Calculated properties

LDA predicts that orthorhombic NaLi2AgI4 (space group Aem2) has a volume of 32.9 A^3/atom.

LDA predicts that hexagonal Lu5Sn3 (space group P63/mcm) has a mean density of states in a window of roughly ±0.4 eV centred on EF of 0.572 states/eV per atom.

GAM predicts that a 2D form of rhombohedral HfTe2 (space group R-3m) (2-layer slab) (remark: doubtful) has an electron work function of 4.57 eV.

PBEsol gives the neutral In vacancy (V_In) in tetragonal Ti3Cu4In (space group P4/mmm) (32-atom cell, chemical potentials of the pure elements) a formation enthalpy of 2.29 eV.

HSE06 gives Sn substituting for Ta in Zn3Ta2O8 (space group C2/c) (1 in 4) a calculated widest DOS gap near the Fermi level EF of 4.080 eV, a calculated energy of the lowest unoccupied state relative to the highest occupied state of 0.636 eV, a M_tot per cell of 1 μB and a largest on-site spin moment of 0.658 μB. Measurements on undoped Zn3Ta2O8 (C2/c) find a band gap of 4.5 eV (powder, UV-Vis diffuse reflectance).

LDA gives a P dopant on a S site (P_S) (site 3 of 3) in monoclinic Ag2GaS3 (space group Cc) (substitution level 1/24) a mean density of states in a window of roughly ±0.4 eV centred on EF of 0.522 states/eV per atom.

optPBE-vdW predicts that a Ba dopant on a K site (Ba_K) in orthorhombic K2Ag2TiSe4 (space group C222) (substitution level 1/8) has a calculated widest DOS gap near the Fermi level EF of 1.215 eV and a calculated energy of the lowest unoccupied state relative to the highest occupied state of 0.044 eV.

r²SCAN gives the (11-20) trigonal SrLaPt2P2 surface (space group P-3m1) (film thickness 4.1 Å) (remark: doubtful) a mean density of states in a window of roughly ±0.2 eV centred on EF of 0.400 states/eV per atom.

r²SCAN+SOC gives the (1 1 0) tetragonal Ta5W4Al surface (space group P4/mmm) (film thickness 9.2 Å) (remark: doubtful: it includes the strain energy of another functional's geometry) a γ_surf of 2.84 J m-2.

r²SCAN predicts that cubic NiPt3Si8 (space group Pm-3m) has a formation energy per atom of -0.39 eV per atom.

HISS predicts that a (11-20) slab of FrLuS2 (approximately 8 Å thick, indexed in the ordered unit cell, with Cs on the outermost Fr sites) has a calculated minimum direct energy gap of 3.693 eV.

r²SCAN predicts that a neutral Ni-on-Si antisite (Ni_Si) in tetragonal Ni6SiS2 (space group I4mm) (36-atom supercell) has a mean density of states in a window of roughly ±0.4 eV centred on EF of 0.662 states/eV per atom, a near-EF spin polarization of -9.06 %, a M_tot per cell of 2.616 μB and a largest on-site spin moment of 1.068 μB.